{"formula": "monoclinic K₃AgZn₂Se₄", "sg": "Cm, monoclinic", "xc": "LDA", "conduction-band effective mass [m0]": 0.19}
{"formula": "rhombohedral SrCO₃", "sg": "R3m, rhombohedral", "case": "uniaxial strain ∥ [0001]: +0.75%", "xc": "PBEsol", "lowest zone-center optical phonon frequency (negative if imaginary) [cm-1]": 115.1}
{"formula": "cubic KTaO₃", "sg": "Pm-3m, cubic", "case": "[001]–[110] shear strain: +5.4%", "xc": "SevenNet-0 (machine-learned potential)", "strain-induced change in total energy [meV per atom]": 10.61, "shear stress σs [GPa]": 4.848}
{"formula": "Si4C3Ge", "sg": "I-42m", "case": "at 5 GPa", "xc": "PBEsol", "computed energy band gap [eV]": 0.00}
{"formula": "orthorhombic ordered BaPdSi₀.₅Ge₂.₅", "sg": "Amm2, orthorhombic", "case": "[010]–[100] shear strain: +3.6%", "xc": "PBEsol", "remark": "without LO-TO splitting", "highest phonon wavenumber at q = 0 (without LO–TO splitting) [cm-1]": 285}
{"formula": "cubic Hf3N4", "sg": "I-43d", "case": "+3% uniaxial strain along [110]", "xc": "HISS", "computed Eg^dir [eV]": 2.428, "strain-induced change in total energy [meV per atom]": 7.436, "uniaxial stress (+ tensile, − compressive) [GPa]": 6.303, "experiment": "unstrained Hf3N4 (I-43d): band gap = 2.05 eV (soft X-ray absorption and emission spectroscopy)"}
{"formula": "AuNi", "sg": "Pm-3m", "xc": "HSE06", "cell volume per atom [Å^3/atom]": 13.9}
{"formula": "cubic ScMnRhPt", "sg": "F-43m, cubic", "xc": "HISS", "elastic stiffness c44 [GPa]": 98.39, "maximum local spin moment [μ_B]": 4.411, "polycrystalline Poisson's ratio ν (Hill average)": 0.335}
{"formula": "HfTiN2S", "sg": "I4mm", "xc": "LC-ωPBE+SOC", "computed Eg^dir [eV]": 6.495, "elastic stiffness c11 [GPa]": 203.9, "elastic stiffness c12 [GPa]": 125.5, "elastic stiffness c13 [GPa]": 107.2, "elastic stiffness c33 [GPa]": 274.6, "elastic stiffness c44 [GPa]": 0.09}
{"formula": "hexagonal YCuP", "sg": "P-62m, hexagonal", "case": "at the lattice parameters of YRuP", "xc": "PBEsol", "DOS within ~0.2 eV of EF [states/eV per atom]": 0.827}
{"formula": "wakefieldite (YVO₄)", "case": "uniaxial strain ∥ [001]: +0.5%", "xc": "r²SCAN", "lowest zone-center optical phonon frequency (negative if imaginary) [cm-1]": 94.04, "lattice thermal conductivity at 300 K, averaged over x, y and z [W/(m K)]": 8.575, "phonon thermal conductivity perpendicular to the c-axis at 300 K [W/(m K)]": 7.543, "κL,c(300 K) [W/(m K)]": 10.64, "directionally averaged lattice thermal conductivity at 300 K without isotope scattering [W/(m K)]": 8.585, "experiment": "YVO4 (I41/amd): thermal conductivity = 7 W/(m K) (single crystal, along a, undoped, approximate literature average), thermal conductivity = 9.5 W/(m K) (single crystal, along c, undoped, approximate literature average); unstrained YVO4 (I41/amd): thermal conductivity = 8.9 W/(m K) (in the basal plane, 295 K, quasi-one-dimensional flash method)"}
{"formula": "ZrPtSn", "sg": "F-43m", "xc": "r²SCAN", "unit cell dimension a [Å]": 6.380, "crystallographic density Dx [g/cc]": 10.36, "average nearest-neighbor distance ⟨dNN⟩ [Å]": 2.763}
{"formula": "tetragonal ordered Mg₀.₅Zn₀.₅O", "sg": "I4₁/amd, tetragonal", "case": "uniaxial strain ∥ [001]: -2.4%", "xc": "r²SCAN", "unit cell dimension a [Å]": 4.263, "c-axis lattice parameter [Å]": 8.312, "crystallographic density Dx [g/cc]": 5.351, "average nearest-neighbor distance ⟨dNN⟩ [Å]": 2.063, "minimum first-shell coordination distance d_min of Mg [Å]": 2.048, "longest Mg–neighbour distance in the first coordination sphere [Å]": 2.132}
{"formula": "BaCuO2", "sg": "Cmmm", "xc": "HSE12", "DOS within ~0.4 eV of EF [states/eV per atom]": 0.137}
{"formula": "monoclinic Al₄PN₂Sb", "sg": "Pm, monoclinic", "xc": "LDA", "cell volume per atom [Å^3/atom]": 15.2}
{"formula": "rhombohedral LiLuC₂O₆", "sg": "R-3, rhombohedral", "case": "uniaxial strain ∥ [0001]: +1.6%", "xc": "r²SCAN", "static k value": 11.1}
{"formula": "monoclinic ordered Cd₀.₅Zn₀.₅Se₀.₇₅Te₀.₂₅", "sg": "Cm, monoclinic", "xc": "r2SCAN+rVV10", "E_f [eV per atom]": -0.69}
{"formula": "tetragonal SrMgO₂", "sg": "P4/nmm, tetragonal", "xc": "PBEsol+D3(BJ)", "cell volume per atom [Å^3/atom]": 13.4}
{"formula": "C15 HfV₂", "xc": "PBEsol", "remark": "without LO-TO splitting", "highest phonon wavenumber at q = 0 (without LO–TO splitting) [cm-1]": 265}
{"formula": "trigonal ordered Cs₀.₅Rb₁.₅KAs", "sg": "P3m1, trigonal", "case": "under 2 GPa pressure", "xc": "r²SCAN", "computed energy band gap [eV]": 0.46}
{"formula": "tetragonal TiWRu₆", "sg": "P4/mmm, tetragonal", "xc": "PET-OMAD-S (machine-learned potential)", "remark": "without LO-TO splitting", "highest phonon wavenumber at q = 0 (without LO–TO splitting) [cm-1]": 233}
{"formula": "hexagonal Ag₂LaZn₃", "sg": "P6/mmm, hexagonal", "xc": "PBEsol", "E_f [eV per atom]": -0.29}
{"formula": "CaAlSi", "sg": "Cmcm", "xc": "optB86b-vdW", "E_f [eV per atom]": -0.39}
{"formula": "tetragonal Pd₈Te", "sg": "I4/mmm, tetragonal", "case": "uniaxial strain ∥ [001]: -2%", "xc": "PBEsol", "remark": "without LO-TO splitting", "highest phonon wavenumber at q = 0 (without LO–TO splitting) [cm-1]": 193}
{"formula": "tetragonal RbKMgH₄", "sg": "I4mm, tetragonal", "xc": "PBEsol", "elastic stiffness c33 [GPa]": 37.26, "elastic stiffness c44 [GPa]": 12.11, "polycrystalline Poisson's ratio ν (Hill average)": 0.205, "vL (polycrystal) [km/s]": 4.434, "transverse wave speed cT in a polycrystalline solid [km/s]": 2.701, "Debye temperature from elastic constants [K]": 351.5}
{"formula": "tetragonal LaCu₄Ag₂", "sg": "I4/mmm, tetragonal", "xc": "PBEsol", "cell volume per atom [Å^3/atom]": 16.1}
{"formula": "tetragonal ordered Cd₀.₆Zn₀.₄Te", "sg": "I-4m2, tetragonal", "xc": "HSE06", "computed energy band gap [eV]": 1.70, "experiment": "Cd0.6Zn0.4Te (alloy, F-43m): band gap = 1.84 eV (film, 4.5 K, exciton photoluminescence plus binding energy)"}
{"formula": "Cd3Hg3Se2Te3S", "sg": "Cm", "xc": "PET-OMAD-S (machine-learned potential)", "cell volume per atom [Å^3/atom]": 30.7}
{"formula": "orthorhombic Li₂CsCl₃", "sg": "Immm, orthorhombic", "case": "at the lattice parameters of Li₂TlCl₃", "xc": "r2SCAN0", "computed energy band gap [eV]": 7.79}
{"formula": "hexagonal Zr₂S", "sg": "P6₃/mmc, hexagonal", "case": "uniaxial strain ∥ [0001]: +1.5%", "xc": "LDA", "DOS within ~0.2 eV of EF [states/eV per atom]": 0.499, "strain-induced change in total energy [meV per atom]": 3.346, "uniaxial stress (+ tensile, − compressive) [GPa]": 3.075}
{"formula": "SrPbWMoO8", "sg": "I-4", "xc": "PET-OMat-S (machine-learned potential)", "lowest zone-center optical phonon frequency (negative if imaginary) [cm-1]": 54.44}
{"formula": "orthorhombic Ta₂WNb₃", "sg": "Amm2, orthorhombic", "xc": "PBEsol", "DOS within ~0.2 eV of EF [states/eV per atom]": 1.160, "Voigt–Reuss–Hill shear modulus [GPa]": 53.53, "VRH-averaged elastic modulus E [GPa]": 148.0, "direction-averaged ωp [eV]": 7.577, "ρ0λ averaged over transport directions [10⁻¹⁶ Ω m²]": 5.279, "polycrystalline Poisson's ratio ν (Hill average)": 0.383}